DFT results

formula, symmetry, system, experimental value, functional, remark, calculated band gap [eV]
HfTiVN3, "P3m1, #156", -, -, PBE+SOC, doubtful, 0.00
tetradymite-type Sb2SeTe2, R-3m, "+2.25% uniaxial strain along [11-20], other dimensions held", "unstrained Sb2SeTe2 (R-3m): band gap = 0.34 eV (296 K, optical transmission)", B3LYP, "doubtful: the step to a band edge, which was taken from another method's bands, may not hold here", 0.00
LaNi4Cu, "P-6m2, #187", +1% [0001] uniaxial strain, "unstrained LaNi4Cu (Haucke compound, P6/mmm): band gap = 0 eV (a metal, no gap)", GGA-PBEsol, -, 0.00
CsTlPb2F6, "R3, #146", -, -, HSE06@PBE, -, 4.52
NbNiAl2, "I-4m2, #119", -, -, revTPSS, -, 0.00
AgIn, "P4/mmm, #123", (110) plane strained biaxially by +1%, -, GGA-PBEsol, -, 0.00
ScMo2Cr, "P2/m, #10", (100) plane strained biaxially by -1%, -, GGA-PBEsol, -, 0.00
vanadous chloride, "C2/m, #12", (001) plane strained biaxially by -3%, -, r2SCAN+rVV10, -, 2.29